First-principles data

At the GFN1-xTB (tight binding) level, tetragonal Be₄CdTe₅ (space group I4̄m2) (-0.8% uniaxial deformation along [001]) shows an atomic volume of 24 Å^3/atom. According to hybrid DFT (HSE06), trigonal Pb₅Si₂C (space group P3m1) has a calculated band gap E_g of 0.0 eV. According to PET-OMat-S (machine-learned potential), rhombohedral Bi (-0.8% equibiaxial strain in (112̄0)) has a lowest zone-center optical phonon frequency (negative if imaginary) of 77.78 cm⁻¹. According to DFT (PBEsol), rhombohedral BaPtZnIn (space group R3m) (+0.75% uniaxial deformation along [0001]) (remark: without LO-TO splitting) has a maximum zone-center phonon frequency (no LO-TO splitting) of 189 cm⁻¹. At the PET-OMAD-S (machine-learned potential) level, cubic Al₃BN₄ (space group P4̄3m) (at 6 gigapascals) shows an atomic volume of 9 Å^3/atom. At the r2SCAN+D3(BJ) level, trigonal In₄N₃Sb (space group P3m1) (fixed In₄N₃As cell) shows a DOS within ~0.2 eV of E_F of 0.207 states/eV per atom. According to DFT (r2SCAN), Ta (space group Im-3m) (+2% uniaxial strain along [001], other dimensions held) has a mean nearest-neighbour (NN) spacing of 2.881 Å, a shortest Ta–neighbor distance in the first coordination shell of 2.881 Å and a longest Ta bond length in the first coordination shell of 2.881 Å. According to PET-OMAD-S+D3(BJ) (machine-learned potential), monoclinic Rb₄HCl₂Br (space group P2/m) has a lowest zone-center optical phonon frequency (negative if imaginary) of 33.35 cm⁻¹. Experimentally, unstrained Au3Cu (Pm-3m) has a volume of 17.07 Å³/atom (diffraction). At the r2SCAN+D4 level, Au3Cu (space group I4/mmm) (+1.2% biaxial strain in the (100) plane) shows an atomic volume of 16 Å^3/atom. At the DFT (r2SCAN) level, In2BNSb2 (space group Cm) shows a calculated band gap E_g of 0.0 eV. At the DFT (PBEsol) level, monoclinic Tl₂SnHg₂Te₄ (space group C2/m) shows a shear modulus (VRH average) of 11.48 GPa, a Hill Young's modulus E_H of 30.11 GPa, a Hill-averaged Poisson ratio of 0.311, a polycrystalline longitudinal sound velocity of 2.229 km/s, a transverse sound velocity v_t of the polycrystalline aggregate of 1.167 km/s and a Debye temperature derived from elastic moduli of 123.1 K. At the DFT (PBEsol) level, cubic AlVO₄ (space group F4̄3m) shows an ε(0) of 4. At the DFT (PBEsol) level, CaRu3SnGe (space group P-6m2) shows a density ρ of 8.162 g/cm³, a mean nearest-neighbour (NN) spacing of 2.657 Å, a lattice parameter a of 5.617 Å, a lattice constant c of 3.980 Å and a ⟨d⟩ from the Ru site to its 8 NNs of 2.688 Å. At the r2SCANh level, B4PAs2Sb (space group R3m) (+1% biaxial strain in the (11-20) plane) shows a calculated lowest direct band-gap energy E_dir of 2.334 eV, an energy difference ΔE with respect to the unstrained lattice of 3.113 meV atom⁻¹ and a mean in-plane normal stress in the tension-positive convention of 3.462 GPa. In the lab, Si0.5Ge0.5 (alloy, amorphous) shows an optical gap of 1.45 eV (film, hydrogenated a-Si,Ge:H, about 50 at.% Ge, glow discharge, Tauc plot). According to hybrid DFT (HSE06), zinc blende SiGe (+1.2% uniaxial deformation along [001]) has a calculated band gap E_g of 1.0 eV. At the DFT (PBEsol) level, trigonal Y₂HfN₃ (space group P3̄m1) shows a ρλ perpendicular to the c-axis of 14.51 10⁻¹⁶ Ω m², a ρ_0 × λ (∥ c) of 18.95 10⁻¹⁶ Ω m², a Hill-averaged Poisson ratio of 0.207, a polycrystalline longitudinal sound velocity of 6.965 km/s, a transverse sound velocity v_t of the polycrystalline aggregate of 4.235 km/s and a Debye temperature derived from elastic moduli of 590.4 K. According to DFT-LDA, trigonal VTe₂ (space group P3̄m1) (+1.2% shear deformation between [11̄00] and [0001]) (remark: doubtful) has a lowest zone-center optical phonon frequency (negative if imaginary) of 110.3 cm⁻¹. According to DFT (PBEsol), hexagonal TiAlC₂ (space group P6̄m2) has a heat of formation of 0.0 eV/atom. At the DFT (r2SCAN) level, tetragonal HgSn₄Se₅ (space group I4/m) (remark: doubtful: it includes the strain energy of another functional's geometry) shows a heat of formation of -0.3 eV/atom. At the DFT (PBEsol) level, Sc4Zr (space group I4/m) shows a bulk elastic modulus of 62 GPa. According to MACE-MPA-0 (machine-learned potential), monoclinic Li₂Lu₂STe₃ (space group C2) has a lowest zone-center optical phonon frequency (negative if imaginary) of 33.12 cm⁻¹. At the DFT (r2SCAN) level, monoclinic HgSb₂Te₂Cl₂ (space group C2/m) shows a conduction-band effective mass of 0.17 m_e. According to HISS, orthorhombic CeIrGa₃ (space group Fmm2) has a calculated band gap E_g of 0.0 eV. At the MACE-MPA-0 (machine-learned potential) level, hexagonal YC₂ (space group P6/mmm) (fixed YB₂ cell) (remark: without LO-TO splitting) shows a maximum zone-center phonon frequency (no LO-TO splitting) of 161 cm⁻¹. At the DFT (PBEsol) level, orthorhombic AlRuGa (space group Pmmm) shows an atomic volume of 17 Å^3/atom. At the DFT (r2SCAN) level, cubic ScPtCuIn (space group F4̄3m) shows a heat of formation of -0.7 eV/atom. At the DFT (PBEsol) level, hexagonal Sc₂TeSe (space group P6̄m2) shows an atomic volume of 22 Å^3/atom. According to hybrid DFT (HSE06), tetragonal AsVO₄ (space group I4₁/amd) has a calculated lowest direct band-gap energy E_dir of 2.436 eV. According to PET-OMAD-S (machine-learned potential), tetragonal HfTi₄VN₆ (space group P4/mmm) has a C44 of 114.3 GPa, a Hill-averaged Poisson ratio of 0.256, a polycrystalline longitudinal sound velocity of 8.017 km/s, a transverse sound velocity v_t of the polycrystalline aggregate of 4.590 km/s and a Debye temperature derived from elastic moduli of 715.0 K. According to r2SCAN+SOC, tetragonal Zr₅GeTa₂C₂ (space group I4/mmm) has a DOS within ~0.4 eV of E_F of 0.741 states/eV per atom. At the DFT (r2SCAN) level, orthorhombic Cd₂Mg₂S₃Se (space group Pmm2) (at 3 gigapascals) shows a lattice parameter a of 4.076 Å, a unit cell dimension b of 4.085 Å, a lattice constant c of 11.38 Å, a density ρ of 3.933 g/cm³, a mean nearest-neighbour (NN) spacing of 2.454 Å and a shortest Se–neighbor distance in the first coordination shell of 2.513 Å. At the revTPSS level, AgPdAl2 (space group Fm-3m) shows an atomic volume of 15 Å^3/atom.